At the PET-MAD-S 1.6 (machine-learned potential) level, ordered Mg0.25Hg0.75S in P-43m, No. 215 (remark: without LO-TO splitting) shows a top zone-centre optical mode of 328 1/cm.

At the PET-OMat-S+D3(BJ) (machine-learned potential) level, Y2S3 in C2/c, No. 15 shows a volume of 24.9 Å³ per atom. In the lab, Y2S3 (P21/m) shows a volume of 23.57 Å³/atom (293 K, diffraction).

According to DFT (PBEsol), BeZn4SeTe4 in Imm2, No. 44 ((001) biaxial strain, ε_∥ = +1.5%, ε_⊥ = 0) (remark: without LO-TO splitting) has a top zone-centre optical mode of 432 1/cm.

At the DFT (PBEsol) level, ordered AlP0.5Sb0.5 in R3m, No. 160 (ε_[0001] = +1.5%, uniaxial) shows a volume of 24.8 Å³ per atom.

At the AM05 level, Rb2SrSe2O8 in R-3m, No. 166 (remark: doubtful) shows a hole effective mass m_h* harmonically averaged over directions of 8.104 mₑ.

According to DFT (PBEsol), TaV2C2 in R-3m, No. 166 (lattice fixed to that of HfV2C2) (remark: without LO-TO splitting) has a top zone-centre optical mode of 622 1/cm.

According to DFT (PBEsol), CuPd2 in I4/mmm, No. 139 has a θ_D from the mean sound velocity of 325.1 K.

At the vdW-DF2 level, BaGeTeO6 in P-6c2 shows a modulus of rigidity (Hill average) of 40.46 GPa, a Young's modulus E in the Hill approximation of 105.0 GPa, an elastic tensor component C11 of 181.2 GPa, an elastic tensor component C12 of 86.85 GPa and an elastic tensor component C13 of 42.98 GPa.